| crystal | space group | case | method | remark | result | experiment |
|---|---|---|---|---|---|---|
| Nb14S5 | Pnma | (103) surface | DFT (PBEsol) | - | surface energy 1.94 J/m2 | - |
| NaLuTi2O6 | Pmc21 | - | hybrid DFT (HSE06) | - | computed least direct gap 4.60 eV; computed band gap with spin-orbit coupling 4.57 eV | - |
| Ru3Ge7 | Im-3m | - | DFT (r2SCAN) | - | shear modulus 31 GPa; Young's modulus 86 GPa | - |
| AgIrS2 | P21/m | - | DFT (r2SCAN) | - | energy of formation -0.40 eV/atom | - |
| Ca4ZnO5 | C2/m | - | DFT (r2SCAN) | - | net moment 0.00 μB/atom | - |
| Ti2NbC3 | P-3m1 | (01-12) surface | DFT (r2SCAN) | - | surface energy 1.61 J/m2 | - |
| delta′-strontium metasilicate | - | - | r2SCAN+rVV10 | - | elongation of the equilibrium shape 1.07; flatness of the equilibrium shape 1.023; share of the equilibrium shape on its main form of face 28 %; mean surface energy of the equilibrium shape 1.05 J/m²; formation energy of a 5 nm particle -3.182 eV per atom; sphericity of the equilibrium shape 0.92 | - |
| LaThPd6 | P4/mmm | - | DFT (r2SCAN) | - | net moment 0.00 μB/atom | - |
| Mn5Co6Al | P-3m1 | - | DFT (r2SCAN) | - | energy of formation -0.20 eV/atom | - |
| Bi3InTa4O16 | P2 | - | r2SCAN+rVV10 | - | mean electron mass 2.10 m_e | - |
| monoclinic aluminum niobate | - | - | an optimally tuned hybrid (PBE-based) | - | tuned share of exact exchange at short range 25.6 %; spread of the Wannier function that it's tuned on 1.05 Å² | - |
| cesium hafnium iodide | Fm-3m | - | r2SCAN with spin-orbit coupling | - | share of Rashba's pattern in the conduction edge's spins in r2SCAN 0.00 %; valley splitting of the valence edge in r2SCAN 0.000 meV | - |
| Y2Mo3Si4 | Pnma | - | DFT (r2SCAN) | - | net moment 0.00 μB/atom | - |
| Cu2ZnGeSe2S2 | Pmn21 | - | hybrid DFT (HSE06) | - | volume 20.5 Å³/atom | - |
| MnTi3Se6 | R-3 | - | hybrid DFT (HSE06) | - | computed least direct gap 0.85 eV | - |
| Mn5Al8 | I-43m | - | DFT (r2SCAN) | - | largest atomic moment 3.21 μB; magnetisation 0.00 T; size of the spin polarisation at Fermi level 0.00 %; lead of parallel spins over the best other order -56 meV per magnetic atom | - |
| 2H-NbTe2 | P63/mmc | - | rev-vdW-DF2 | - | net moment 0.00 μB/atom | - |
| SrV2O5(101) | Pmmn | - | r2SCAN+U | - | ionization energy 4.36 eV | - |
| LaNi5P3 | Cmcm | - | DFT (r2SCAN) | - | density 7.25 g/cm³; energy above competing phases -66 meV/atom; cohesive energy 5.00 eV/atom; states at Fermi level 0.64 per eV per atom | - |
| orthorhombic germanium monosulfide | Pnma | - | hybrid DFT (HSE06) | - | computed least direct gap 1.71 eV | smallest direct gap 1.7 eV (single crystal, 20 K, photoreflectance) |
| Li3BiBr6 | C2/m | - | r2SCAN+rVV10 | - | volume 26.0 Å³/atom | - |
| Ca3Cu6Sn5 | Immm | - | r2SCAN+rVV10 | - | shear modulus 40 GPa; Young's modulus 103 GPa | - |
| Ba7HoCu16O16 | I-42m | - | DFT (PBEsol) | - | density 6.38 g/cm³; energy above competing phases 78 meV/atom; states at Fermi level 0.11 per eV per atom | - |
| beta-NaFeO2-type zinc germanium nitride | - | against: GaN | G0W0 from r2SCAN | - | computed band gap by G0W0 3.50 eV | band gap 3.2 eV |
| CuCd3Zn12Se16 | I-43m | - | DFT (r2SCAN) | - | volume 23.6 Å³/atom | - |
| samarium bismuthide(100) | Fm-3m | - | r2SCAN+rVV10 | - | work function 4.01 eV | - |
| D024 HfPd3 | - | species: O2 | DFT (r2SCAN) | - | energy given off on taking up O2 8.35 eV per molecule; mass that the first step takes up as O2 2.6 % | - |
| AgZn2O(BO3) | P21/c | element: Ag, temperature: 600, vacancies: 2 | PET-MAD, by classical dynamics | perhaps an upper limit | log10 of Ag's tracer diffusion coefficient (or its upper limit) at 600 K with 2% of its sites empty, in dynamics under a universal potential -6.41 cm²/s | - |
| Cr2Te4O11 | P21/c | - | r2SCAN+U | - | density 5.10 g/cm³; energy above competing phases -3 meV/atom | - |
| PtTe | R-3m | - | r2SCAN+rVV10 | - | exfoliation energy 41.3 meV/Å² | - |
| Ho2VO4(PO4) | I-4m2 | - | hybrid DFT (HSE06) | 4f levels left out | computed least direct gap 4.67 eV; computed band gap with spin-orbit coupling 4.67 eV | - |
| Ag2HgGeSe2S2 | C2 | vanadium substitutional on germanium | the study of a defect (r2SCAN+rVV10, against HSE06's band edges) | - | defect's formation energy in mid-gap, under the growth that favours it 0.76 eV | - |